Formula & Space group & System & lab value & Method & Remark & Calculated min. direct gap [eV] \\
\hline
orthorhombic magnesium silicon nitride & - & ε_biax = +1.6% in the (001) plane, all other strains zero & MgSiN2 (Pna21): smallest direct gap = 6.35 eV (film, optical transmittance) & mBJ & - & 5.406 \\
Be₂KBO₃F₂ & R32, #155 & +1.6% strain along the [112̄0] axis, no transverse cell relaxation & unstrained Be2KBO3F2 (R32): optical gap = 8.45 eV (UV absorption edge) & GGA-PBE & - & 6.234 \\
GaAlSb2 & R3m & -2.25% uniaxial strain along [0001] & - & DFT-LDA & - & 0.168 \\
Ga₂In₄Se₅S & - & two-dimensional structure & - & GGA-PBEsol & - & 1.845 \\
S (sulfur) & P3₂21, #154 & - & - & HSEsol & - & 3.112 \\
GeSi₂C₃ & P3m1, #156 & - & - & HSE06+D3(BJ) & - & 4.091 \\
MoSSe & P6̄m2, #187 & at a pressure of 3 GPa & - & GW (G0W0 from PBE) & - & 1.475 \\
WMoO6 & Pm & -3% biaxial strain in the (001) plane & - & revPBE & - & 1.851 \\
Y2ScAlO6 & P4/mmm & on the lattice of Bi2ScAlO6 & - & GGA-PBE & - & 2.425 \\
Al₂GaInN₄ & P3m1, #156 & - & - & PBE0@PBE & - & 2.971 \\
PbGe2SiTe5 & Cm & - & - & GGA-PBE & doubtful: the gap is so narrow that the bands may be crossed or inverted & 0.270 \\
C (carbon) & Fd3̄m, #227 & - & smallest direct gap = 7.3 eV (ultraviolet reflectance with Kramers-Kronig analysis) & HSE & - & 7.023 \\
In2PAs & F-43m & -1.6% biaxial strain in the (001) plane & - & HSE06@PBE & - & 0.825 \\
SnGeSi₂O₈ & C2, #5 & ε_biax = +3.6% in the (001) plane & - & HSE06@PBE & - & 5.294 \\
ordered Ga₀.₅Al₀.₅N & R3m, #160 & - & - & WC & - & 2.640 \\
Sc₂YN₃ & C2/c, #15 & - & - & HSEsol & - & 1.685 \\